Ru2Ir3Ag (P4/mmm) by MACE-MPA-0 (machine-learned potential) (remark: without LO-TO splitting) -> highest-frequency Γ mode without LO–TO splitting 195 cm-1
C1 Nb1 O1 Zr1 (P4/mmm, #123) by DFT (PBEsol) -> electrical resistivity at 300 K 24.1 μΩ·cm
In1 S4 Zr2 (P2/m, #10) by DFT (PBEsol) -> formation energy per atom -1.38 eV per atom
SrHgIn2Ge (I4mm), -2.4% biaxial strain in the (110) plane by r2SCAN meta-GGA (remark: without LO-TO splitting) -> highest-frequency Γ mode without LO–TO splitting 198 cm-1
Cu1 Lu1 O1 S1 (R$\bar{3}$m, #166) by r2SCAN meta-GGA -> harmonic average of the effective mass of holes over crystal directions 0.852 mₑ
Rb2InSbTe4 (P2/m) by optB88-vdW -> mean atomic volume 37.5 Å3/atom
Ge1 Ni1 Ti1 (Pnma, #62) by r2SCAN meta-GGA -> mean atomic volume 13.7 Å3/atom
Au1 Li1 O4 Sr2 (P4/mmm, #123) by DFT (PBEsol) -> electron effective mass 1.06 mₑ
Ni3 Zr5 (P4/mmm, #123), on the lattice of Ti5Ni3 by WC -> density of states within about 0.2 eV of the Fermi energy 0.827 states/eV per atom
mercuric selenide (Pmmn, #59) by DFT-LDA -> mean atomic volume 31.2 Å3/atom; vs observed: HgSe (F-43m): volume 27.98 Å³/atom (diffraction)
Al1 Mg6 Zn1 (Amm2, #38) by r2SCAN meta-GGA -> mean atomic volume 20.3 Å3/atom
La6Al2O (Fm-3m) by SevenNet-0 (machine-learned potential) -> mean atomic volume 28.3 Å3/atom